| formula | space group | case | functional | remark | result | observed |
|---|---|---|---|---|---|---|
| RbVOCl4 | C2 | - | r2SCAN meta-GGA | - | bulk modulus 11 GPa | - |
| TiIr5P | P4/mmm | on the lattice of TiPt5P | HSE06 hybrid DFT | - | computed band gap 0.0 eV | - |
| AuIn | No. 141 | - | PET-MAD-S 1.6 (machine-learned potential) | without LO-TO splitting | top optical phonon 142 cm-1 | - |
| AlNi | R-3m | - | PBEsol+DMFT | - | largest lasting moment of a d shell in the paramagnet 0.045 μB; largest instantaneous moment of a d shell 0.961 μB; mass enhancement of the quasiparticles 1.213 | - |
| RbGaC2O6 | R-3 | on the lattice of RbAlC2O6 | HSE06 hybrid DFT | - | computed smallest direct gap 6.694 eV | - |
| Ag3TiF7 | Cm | - | LC-ωPBE | - | computed band gap 9.7 eV | - |
| BeHF | No. 24 | (100)-plane biaxial strain: -3%, cell clamped out of plane | r2SCAN meta-GGA | - | computed band gap 7.2 eV | - |
| HfNiSi2 | Pmn21 | - | HSE06 hybrid DFT | - | energy of formation -0.6 eV/atom | - |
| Ru₂RhNiAl₄ | No. 25 | -1% uniaxial deformation along [100] | MACE-MPA-0 (machine-learned potential) | - | volume 13 Å³/atom | - |
| Ta₄Nb₄NiPd₃ | No. 107 | under an applied pressure of 3 GPa | r2SCAN meta-GGA | - | lowest optical phonon at the zone centre (negative if imaginary) 60.66 cm⁻¹ | - |
| magnesium orthosilicate (Mg₂SiO₄) | No. 164 | (0001) in-plane biaxial strain of +2% | DD-RSH-CAM | - | computed band gap 9.0 eV | unstrained Mg2SiO4 (forsterite, Pnma): band gap 8.4 eV (single crystal) |
| PbHg₄S₅ | No. 44 | - | DFT-LDA | doubtful: it includes the strain energy of another functional's geometry | energy of formation -0.3 eV/atom | - |
| ZrPd₂O₆ | No. 162 | [11̄00] axis strained by +1%, remaining dimensions unchanged | r2SCAN meta-GGA | - | computed band gap 1.5 eV | - |
| FeRh3Al2 | P4/mmm | - | optPBE-vdW | - | density of states within about 0.2 eV of the Fermi level 0.549 states/eV per atom; spin polarisation near the Fermi level -66.68 %; shear modulus (Hill average) 87.18 GPa; Young's modulus (Hill average) 226.9 GPa; elastic constant C11 279.3 GPa; elastic constant C12 139.1 GPa | - |
| MnPd2Ga | Fm-3m | - | r2SCAN meta-GGA | - | net moment 1.1 μB/atom | - |
| NaGeSb | No. 186 | (0001) in-plane biaxial strain of +1% | HSEsol+SOC | - | computed smallest direct gap 0.751 eV; energy relative to the unstrained cell 1.510 meV/atom; mean in-plane stress, positive in tension 0.871 GPa | - |
| wurtzite gallium(III) arsenide | - | (112̄0) in-plane biaxial strain of +1.5% | Tersoff (force field) | without LO-TO splitting | top optical phonon 341 cm-1 | GaAs (P63mc): highest zone-centre phonon 267 cm⁻¹ (nanostructure, Raman scattering at room temperature) |
| Mg₆GeO₈ | No. 225 | - | MACE-MPA-0 (machine-learned potential) | - | shear modulus (Hill average) 94.77 GPa; Young's modulus (Hill average) 229.3 GPa; elastic constant C11 228.1 GPa; elastic constant C12 83.54 GPa; elastic constant C44 113.6 GPa; Poisson's ratio (Hill average) 0.210 | - |
| Sr₂Si₂As₃P | No. 5 | - | DFT (PBEsol) | doubtful | mean electronic relative permittivity 11.19; long-wavelength refractive index (mean over directions) 3.345 | - |
| NiZrF₆ | No. 148 | - | DFT (PBEsol) | doubtful | mean electron mass 1.66 m_e | - |
| NbAs2 | P6422 | - | HSE06 hybrid DFT | - | lowest optical phonon at the zone centre (negative if imaginary) 85.58 cm⁻¹ | - |
| MgHgTe₂ | No. 115 | (001) in-plane biaxial strain of +1% | vdW-DF3-opt1 | - | lowest optical phonon at the zone centre (negative if imaginary) 27.29 cm⁻¹ | - |
| L12 Ag₃In | - | +0.5% uniaxial deformation along [111] | PET-OMAD-S (machine-learned potential) | - | energy relative to the unstrained cell 0.104 meV/atom; uniaxial stress, positive in tension 0.410 GPa | - |
| Al₂AsBi | No. 160 | - | r2SCAN meta-GGA | - | density 5.141 g/cm³; mean distance to the nearest neighbour 2.555 Å; lattice constant a 4.251 Å; lattice constant c 41.83 Å; mean distance from the Bi site to its 4 nearest neighbours 2.684 Å | - |